Computed values

formula, space group, case, functional, result
hexagonal CsAg(NO3)F, P-6m2, (10-11) surface plane, r²SCAN, specific surface energy 0.25 J m-2
trigonal Ni9Se2S4, P321, -, "derived from a Pourbaix diagram (r2SCAN, with tabulated energies of ions and oxides)", maximum Pourbaix decomposition energy per Ni atom at pH 14 from −0.2 to 0.2 V 0.26 eV
rhombohedral MgNiFeRuO6, R3, -, r2SCAN+U, ΔHf -1.69 eV per atom
orthorhombic Mn5Fe5Si6, Amm2, (100) surface plane, r²SCAN, specific surface energy 1.86 J m-2